[r²SCAN] MnNi3Ga in Amm2: net moment = 0.93 μB per atom
[r2SCAN+rVV10] Ac3InSe6 in Cmc2_1: net moment = 0.00 μB per atom
[HSE] Ba2ZnS3 in Pnma: computed band gap = 3.03 eV [measured: band gap 3.18 eV (powder, optical absorption spectrum)]
[r²SCAN] DyRh2P2 in P4/nmm: volume = 15.8 Å³ per atom
[HSE] Ag2SiO3 in P212121: computed least direct gap = 2.03 eV
[r²SCAN] Ni2PtSi in P4/mbm: bulk modulus = 231 GPa
[HSE06, as a correction to r2SCAN+rVV10] Ca5In2Sb6 in Pbam, (010) surface, against: water: ionisation energy by HSE06 = 3.15 eV, electron affinity by HSE06 = 2.57 eV
[HSEsol] ordered Mg0.75Zn0.25Te in P-43m: energy of formation = -0.90 eV per atom
[r2SCAN+rVV10] Cu2MnTe2 in P2/c: volume = 21.0 Å³ per atom
[r²SCAN] Zn18NbW17N36(0001) in P-6m2: surface energy = 1.76 J/m²
[r2SCAN+rVV10] CuAlSiTe4 in I-4, (100) surface: surface energy = 0.66 J/m²
[HSE] ilmenite-type MgGeO3 in R-3: computed band gap = 6.00 eV [measured: MgGeO3 (Pbca): optical gap 5.68 eV (polycrystal, 295 K, diffuse reflectance)]
[HSE] Lu3B5O12 in Pmna: computed least direct gap = 7.25 eV, computed band gap with spin-orbit coupling = 7.19 eV, density = 7.07 g/cm³, energy above competing phases = 0 meV/atom
[r²SCAN] Zr3Si(201) in P4_2/n: surface energy = 1.97 J/m²
[PBE0] Ba15PbO4F24 in Cm: volume = 21.5 Å³ per atom
[r²SCAN] Ti2PtSi2 in P4/mbm: density = 7.84 g/cm³, energy above competing phases = 21 meV/atom, cohesive energy = 5.80 eV/atom, states at Fermi level = 0.59 per eV per atom
[r²SCAN] Ba5V5O14 in P-3m1: volume = 14.5 Å³ per atom
[r2SCAN+rVV10] Ba2ZrO3 in Immm: bulk modulus = 87 GPa
[r2SCAN+rVV10] Ag2SiF6 in P-3m1: shear modulus = 11 GPa, Young's modulus = 30 GPa
[HSE06+D3] SrBi2O4 in C2/m: net moment = 0.00 μB per atom
[r2SCAN+rVV10] YScSe2 in R-3m: density = 5.54 g/cm³, energy above competing phases = 25 meV/atom, cohesive energy = 5.42 eV/atom, states at Fermi level = 0.54 per eV per atom
[optB86b-vdW] Ca2As in R-3m: volume = 35.0 Å³ per atom
[r2SCAN+rVV10] RbYSe2 in R-3m: density = 4.57 g/cm³, energy above competing phases = -173 meV/atom, cohesive energy = 4.69 eV/atom
[r²SCAN] Ce3Co2Si4 in C2/m: density = 6.42 g/cm³, energy above competing phases = 43 meV/atom, cohesive energy = 5.12 eV/atom, states at Fermi level = 0.73 per eV per atom